How well do first-principles methods describe OsOF5 (Pnma)?

### Volume
| source | value | notes |
|---|---|---|
| r2SCAN+rVV10 | 13.05 Å³/atom | calculated |
| expt. | 14.82 Å³/atom | diffraction |